When HgSe (F-43m) at ambient pressure is measured, the volume is 27.98 Å³/atom (diffraction). rock-salt HgSe [Fm-3m] (at 1.5 GPa) was studied in optB88-vdW, where its cell volume per atom equals 24 Å³/atom.

SrO2 [Pnma] ((001)-plane biaxial strain: +1.6%) was studied in DFT-r2SCAN, where its median photon energy hν for optical transitions equals 10.10 eV and its half-trace of the in-plane stress tensor (compression negative) equals 1.425 GPa.

Within DFT-r2SCAN, CsRbMgCrH6 [P3m1] ((10-10)-layered antiferromagnetic order) is found to have a cell volume per atom of 17 Å³/atom.

Within DFT-r2SCAN, Ba2AgB2S6 [C2/m] is found to have a computed Eg of 0.0 eV.

Sc5Bi4S [I4/mmm] was studied in DFT-PBEsol, where its electronic density of states near the Fermi level (within about 0.2 eV) equals 0.318 states/eV per atom, its Voigt–Reuss–Hill shear modulus equals 35.66 GPa, its modulus of elasticity (Hill average) equals 90.94 GPa, its C11 equals 107.5 GPa, its C12 equals 65.38 GPa and its C13 equals 26.73 GPa.

I-Cu2WS4 [I-42m] was studied in r2SCAN+rVV10, where its E_form equals -0.6 eV/atom.

Within DFT (LDA), Pt3Ni2GeSi4 [Amm2] is found to have an electronic density of states near the Fermi level (within about 0.2 eV) of 0.445 states/eV per atom.

Within r2SCAN+rVV10, TiSnPtS6 [P-31c] is found to have a ρ_calc of 4.847 g/cm^3, an average nearest-neighbour interatomic distance of 2.423 Å, an a-axis lattice constant of 6.126 Å, a c-axis lattice parameter of 11.68 Å and a mean distance d_avg of the 6 nearest atoms from the Ti site of 2.458 Å.

Within DFT-PBEsol, CaTl2Se2O8 [R-3m] is found to have a cell volume per atom of 16 Å³/atom.

PtSi4 [Ccce] (at 2.5 GPa) was studied in DFT-r2SCAN, where its electronic density of states near the Fermi level (within about 0.2 eV) equals 0.086 states/eV per atom.

HfRuRhIn [P-43m] ((111)-plane biaxial strain: -1.5%) was studied in DFT-r2SCAN, where its strain energy per atom equals 9.586 meV per atom and its half-trace of the in-plane stress tensor (compression negative) equals -6.107 GPa.

Within rVV10, β-acetonitrile (C2H3N) (under 2 GPa) is found to have a hole eff. mass (directional harmonic avg.) of 1.468 m_0.

Within rSCAN, TaVNi6 [Pmm2] is found to have an electronic density of states near the Fermi level (within about 0.2 eV) of 0.725 states/eV per atom.

Within PBEsol+DMFT, CrNi2Al [Pm-3m] (remark: not the ground state) is found to have a max. long-lived d moment (PM state) of 3.872 μ_B and a largest instantaneous d-electron local moment of 4.043 μ_B.

Sc2CrNi9 [P4/mmm] (+1% uniaxial strain along [001]) was studied in DFT-r2SCAN, where its total magnetic moment per atom equals 0.1 Bohr magnetons per atom.

Within MVS, AuBSe2 [I-42d] is found to have an absorption edge at α = 10 μm⁻¹ of 2.698 eV, a reflectivity at 589 nm of 29.34 %, a refractive index at 589 nm of 3.363, an optical constant k at λ = 589 nm of 0.032, a refractive index at 193 nm of 2.249 and an optical constant k at λ = 193 nm of 1.401.

Pb2Si5C4Ge3 [R3m] (under 1 GPa) was studied in DFT-PBEsol, where its cell volume per atom equals 16 Å³/atom.

Ca5Mg [C2/m] was studied in DFT-PBEsol, where its E_form equals 0.0 eV/atom.

Ba3SrTa4Ir4 [I4mm] was studied in DFT-r2SCAN, where its cell volume per atom equals 27 Å³/atom.

Within PET-OMat-S (machine-learned potential), Nb4Pb4BiSb3 [I4mm] (remark: without LO-TO splitting) is found to have a highest Γ-point phonon frequency of 206 cm⁻¹.

Within SCAN+rVV10, NbAu7 [Fm-3m] (remark: doubtful: a missing or small moment may come from starting with too little spin, or none) is found to have an electronic density of states near the Fermi level (within about 0.2 eV) of 1.006 states/eV per atom.

Within Tersoff (force field), Ge7Si [P-4m2] (remark: without LO-TO splitting) is found to have a highest Γ-point phonon frequency of 433 cm⁻¹.

Zr3TaC2 [C2/m] was studied in MACE-MPA-0 (machine-learned potential) (remark: doubtful: the cells may differ in a second way, such as a distortion that only some of them made, so their differences needn't come from the stated change), where its total-energy difference E − E(ordered P-3m1) equals 7.027 meV per atom.

Within PET-MAD-S 1.6 (machine-learned potential), Ba2IrPtSe6 [Fm-3m] (under 4 GPa) is found to have a cell volume per atom of 25 Å³/atom.